## Zr3SiP (#63)
HSE results
Debye temperature derived from elastic moduli: 383.4 K

## PdAgZnAl (F-43m)
HSEsol results
calculated band gap: 0.0 eV

## MgAg2SiSSe3 (#8)
GGA-PBEsol results
calculated band gap: 0.8 eV

## C7BrF4N (#33), at 3 GPa
PET-OMAD-S+D3(BJ) (machine-learned potential) results
volume: 12 Å^3/atom
measured: C7BrF4N (Pna21) at ambient pressure: volume = 14.34 Å³/atom (180 K, diffraction)

## ScNbMn2 (P4/mmm)
GGA-PBEsol results
net magnetization: 0.3 Bohr magnetons per atom

## Mg2CdZnO4 (Pm)
MACE-MPA-0+D3(BJ) (machine-learned potential) results
volume: 13 Å^3/atom

## Li2UTe3 (C2/m)
SevenNet-0 (machine-learned potential) results
compression modulus: 28 GPa

## La2Au6Si (#164)
PET-MAD-S 1.6 (machine-learned potential) results
volume: 21 Å^3/atom

## PtTiNb2S8 (#156), at 4.5 GPa
rev-vdW-DF2 results
volume: 18 Å^3/atom

## Cu2CrSe4 (C2)
rev-vdW-DF2 results
net magnetization: 0.0 Bohr magnetons per atom

## Y5SeP4 (#166)
GGA-PBEsol results
volume: 22 Å^3/atom

## InBi (P4/nmm), +2% uniaxial strain along [110]
r²SCAN results
mean ε_trans: -0.921 %

## LaIrSn2 (#63)
GGA-PBEsol results
calculated band gap: 0.0 eV

## TaRu2In (Fm-3m)
GGA-PBEsol results
volume: 16 Å^3/atom

## α-cristobalite SiO2 (#92)
GGA-PBEsol results
volume: 15 Å^3/atom
measured: volume = 14.11 Å³/atom (10 K, diffraction)

## Zr4IrRh3As4 (P-43m)
r²SCANh results
calculated lowest direct band-gap energy E_dir: 1.828 eV